Calculated properties

Within r2SCAN+rVV10, CsOH (Cmc21) is found to have a volume of 17.8 Å3/atom.

Within DFT (HSE06), rhombohedral FeV(BO3)2 (R-3) (start: HSE06) is found to have a HSE06 generalized Kohn–Sham gap underlying the G₀W₀ calculation of 2.32 eV.

TiSn2O4 (P42/mbc) was studied in r²SCAN, where its high-frequency dielectric constant ε∞ (r2SCAN) equals 6.60.

orthorhombic TaW5B2H (Amm2) was studied in r²SCAN, where its volume equals 12.2 Å3/atom.

Within r2SCAN+U, rhombohedral lanthanum orthochromite is found to have a heat of formation of -3.20 eV atom⁻¹. As measured, LaCrO3 (Pnma) has a formation enthalpy of -3.184 eV/atom (298.15 K, from solid-state cell emf measured at 875-1175 K).

Within GGA-PBE, monoclinic AgV3O7 (C2) is found to have a net magnetization of 0.18 μB per atom.

Tl2SnS3 (C2/m) was studied in r2SCAN+rVV10, where its D_calc equals 6.60 g/cm³ and its cohesive energy equals 3.40 eV atom⁻¹. As measured, it has a density of 6.3 g/cm³ (monoclinic, calculated from lattice parameters, X-ray density).

Pt5B4 (Cmcm) was studied in GGA-PBE, where its heat of formation equals -0.13 eV atom⁻¹.